## PtSrTe in I4₁md
HSE results
V/N: 27 A^3/atom

## TiNbSi in P6̄2m
HSE results
calculated Eg: 0.0 eV

## AgW₃ in Pm3̄m
MS0 results
formation energy per atom: 0.5 eV per atom

## hexagonal-diamond germanium, under uniaxial strain of +2% in the [11̄00] direction, other dimensions fixed
LDA results
remark: without LO-TO splitting
highest phonon wavenumber at q = 0 (without LO–TO splitting): 289 cm-1
lab value: unstrained Ge (4-layer polytype, P63/mmc): highest zone-centre phonon 299 cm⁻¹ (powder, Raman)

## zinc-blende copper monobromide
GGA-PBEsol results
ν_VRH: 0.394
longitudinal sound velocity vl (polycrystalline): 3.622 km/s
transverse acoustic velocity vT in polycrystalline form: 1.512 km/s
Debye temperature from elastic constants: 182.3 K
lab value: longitudinal speed of sound 3.33 km/s (single crystal, low temperature, resonant Brillouin scattering), Debye temperature 161 K (single crystal, calorimetric, adiabatic calorimetry from 5 K)

## Ga₂Cd₂CaN₄ in Cm, lattice fixed to that of CaMg₂Ga₂N₄
r²SCAN results
remark: doubtful
static εr: 16

## PtGdMgGe₂ in I4̄m2
GGA-PBEsol results
V/N: 19 A^3/atom

## GaZrHf in P6₃/mmc
HSE results
bulk elastic modulus: 117 GPa

## Sn₂Si₃ in C2/m
r²SCAN results
remark: without LO-TO splitting
highest phonon wavenumber at q = 0 (without LO–TO splitting): 480 cm-1

## RhAgS₂ in P3m1
PBEsol+DMFT results
largest paramagnetic-state d-shell local moment at long times: 0.016 Bohr magnetons
maximum short-time (τ = 0) d-shell moment: 1.164 Bohr magnetons

## LiNbO3-type ZnTiO3 in R3c
PET-MAD-S 1.6 (machine-learned potential) results
lattice thermal conductivity at 300 K, averaged over x, y and z: 5.218 W/m-K
phonon thermal conductivity κph in the plane normal to c at 300 K: 5.035 W/m-K
c-axis phonon thermal conductivity κph at T = 300 K: 5.585 W/m-K
isotopically pure lattice thermal conductivity κ_pure at 300 K, averaged over x, y and z: 5.261 W/m-K

## half-Heusler CuMgSb
PET-OMat-S (machine-learned potential) results
V/N: 20 A^3/atom
lab value: volume 19.55 Å³/atom (diffraction)